Within PET-MAD-S 1.6 (machine-learned potential), GaAl3N4 in No. 156 is found to have a volume of 10.7 Å³/atom. TiVCo2Si2 in Pmc21 (+2.4% uniaxial strain along [001]) was studied in DFT-PBE, where its volume equals 12.7 Å³/atom. Within DFT-r2SCAN, NbCo in No. 221 is found to have a volume of 14.8 Å³/atom. In2GaTe4 in No. 156 was studied in PBE+D3(BJ), where its volume equals 33.0 Å³/atom. Bi2RuFeO6 in No. 146 (-1.5% (0001) biaxial strain) was studied in DFT-PBE, where its volume equals 12.7 Å³/atom. Experimentally, unstrained WSe2 (P63/mmc) has a volume of 20.15 Å³/atom (diffraction). 2H-WSe2 in P63/mmc (-3.6% uniaxial strain along [0001]) was studied in MACE-MPA-0+D3(BJ) (machine-learned potential), where its volume equals 20.0 Å³/atom. Within MACE-MPA-0 (machine-learned potential), Cs2TaNbO6 in No. 225 is found to have a volume of 14.4 Å³/atom. SnSi3O8 in Cmmm (+1.2% uniaxial strain along [100]) was studied in PET-MAD-S 1.6 (machine-learned potential), where its volume equals 8.9 Å³/atom.